First-principles data

- As4Se3 (tetraarsenic triselenide) in R-3m, under 4.5 GPa pressure: rev-vdW-DF2 (remark: without LO-TO splitting) highest optical phonon frequency at Γ 263 cm-1
- NbCu2 in I4/mmm, in the NbNi2 lattice: DFT (LDA) N(E) within ~0.2 eV of EF 0.639 states/eV per atom, average band velocity magnitude at EF 3.829 10⁵ m/s
- BaCaSnBi in Pmmm: BEEF-vdW volume 35 Å^3/atom
- Sc2CF2 in R-3m, (0001) biaxial strain, ε = +0.75%: r2SCAN+D3(BJ) (remark: without LO-TO splitting) highest optical phonon frequency at Γ 676 cm-1
- Cu2CaSnSe3S in Cm: DFT-HSE06 calculated band gap 1.6 eV
- CdAlAsS in R3m, on the lattice of CdGaAsS: PET-OMAD-S (machine-learned potential) lowest optical phonon frequency at Γ (imaginary shown as negative) 52.46 cm-1
- W2N (ditungsten nitride) in Pnnm: r2SCAN+SOC calculated band gap 0.0 eV
- orthorhombic perovskite yttrium indate, under 6 GPa pressure: DFT-HSE06 calculated band gap 4.6 eV [experimental value: YInO3 (P63cm) at ambient pressure: band gap 3.8 eV (powder, diffuse reflectance edge)]